First-principles data

According to r2SCAN, CaMoO4 (calcium molybdate) (#12) has an atomic volume of 16.7 A^3/atom. As measured, CaMoO4 (I41/a) has a volume of 12.98 Å³/atom (diffraction).
At the r2SCAN level, NbMnP (Pnma) shows a one-dimensional rms displacement of Nb atoms at 0 K of 0.034 angstrom, a one-dimensional rms displacement of Mn atoms at 0 K of 0.038 angstrom and a one-dimensional rms displacement of P atoms at 0 K of 0.042 angstrom.
At the r2SCAN level, Ba2IrO4 (#142) shows an atomic volume of 15.4 A^3/atom.
At the r2SCAN level, Cs3NpO4(OH)2·3H2O (#15) shows a centre of the most intense infrared absorption band of 3131 cm⁻¹, an IR intensity of the most intense mode of 4120 km/mol, a total infrared intensity of 16847 km/mol and an ωLO,max of 3715 cm⁻¹.
At the HSE06 + SOC level, electrons as charge carriers in ScVO4 (scandium vanadate) (#63) shows a thermopower at 600 K for a doping level of 1e+18 cm⁻³ of -621 uV/K, a thermopower at 600 K for a doping level of 1e+19 cm⁻³ of -424 uV/K, a thermopower at 600 K for a doping level of 1e+20 cm⁻³ of -235 uV/K and a thermopower at 600 K for a doping level of 1e+21 cm⁻³ of -100 uV/K.
According to r²SCAN+rVV10, Ba3Mn2S6 (#139) has a total magnetic moment per atom of 0.00 μB/atom.
According to r²SCAN+rVV10, RbSm2Ag3Se5 (#63) has an average self-force constant of Rb of 25 N/m, an average self-force constant of Ag of 52 N/m, an average self-force constant of Sm of 105 N/m and an average self-force constant of Se of 98 N/m.
According to r2SCAN, PtGeTe (#198) has an elastic constant C11 of 250 GPa, an elastic constant C12 of 57.7 GPa and an elastic constant C44 of 62.3 GPa.